First-principles data

Y₂RuH₆ in Fm3̄m, #225 / r²SCAN with the coupling to phonons / Sommerfeld coefficient γ in r2SCAN 11.28 mJ/(mol K²)
Hg₃Te₂Cl₂ in I2₁3, #199 / r²SCAN+rVV10 / calculated band gap 2.09 eV [experimental value: band gap = 2.6 eV]